Computed values

Within r2SCAN, SrSi2 [P6/mmm] is found to have a formation energy of -0.36 eV per atom. In experiments on SrSi2 (I41/amd), the formation enthalpy is -120.9 kJ/mol (298 K, Knudsen effusion mass spectrometry and weight loss). Within r2SCAN, the (100) surface of LiMgGa [Pnma] is found to have a work function of 3.23 eV. an Ag₂Bi₄O₉C(511) slab [#42] was studied in r2SCAN+rVV10 (remark: may be polar), where its surface energy equals 0.83 J/m². Within PBEsol, Ra2Pd2Au [Cmce] is found to have a magnetic moment of 0.00 μB per atom. HgB₂Se₂ [#164] was studied in HSE06, where its calculated least direct gap equals 1.32 eV. Tl₂OsPr₅ [#55] was studied in r2SCAN, where its spin polarisation of the current, negative for the minority spin equals 0.00 %, its lowest plasma frequency of any direction equals 2.16 eV, its highest plasma frequency of any direction equals 2.43 eV, its resistivity times mean free path equals 27.2 10⁻¹⁶ Ω m², its resistivity times mean free path, along the best axis equals 24.4 10⁻¹⁶ Ω m² and its resistivity times mean free path, along the worst axis equals 32.8 10⁻¹⁶ Ω m². Within r2SCAN+rVV10, Ga2TaO3 [P-31m] is found to have a magnetic moment of 0.00 μB per atom. Pb₂RbCs [#142] was studied in r2SCAN+rVV10, where its formation energy equals -0.37 eV per atom. MnZnAl3Sb3Te2 [R3m] was studied in r2SCAN+rVV10, where its volume equals 29.3 Å³ per atom. Within HSE06, PtSe₂ [#227] is found to have a volume of 23.8 Å³ per atom. Experiment gives PtSe2 (P-3m1) a volume of 20.18 Å³/atom (diffraction). Within r2SCAN, a famatinite Ga₃InAs₄(001) slab is found to have a surface energy of 0.86 J/m². Within r2SCAN+rVV10, W5Mo [P-3m1] is found to have a formation energy of 0.00 eV per atom. a ScSi(112) slab [#141] was studied in r2SCAN, where its surface energy equals 1.22 J/m². Within r2SCAN, an Al₃SiP₂ON₇(201̄) slab [#6] (remark: may be polar) is found to have a surface energy of 2.20 J/m². Within r2SCAN+U, Ti₂Cu₃Na₆GeO₁₂ [#12] is found to have a density of 4.54 g/cm³ and an energy above competing phases of 44 meV/atom. Within r2SCAN, TiNbRu2 [Cmmm] is found to have a volume of 15.1 Å³ per atom.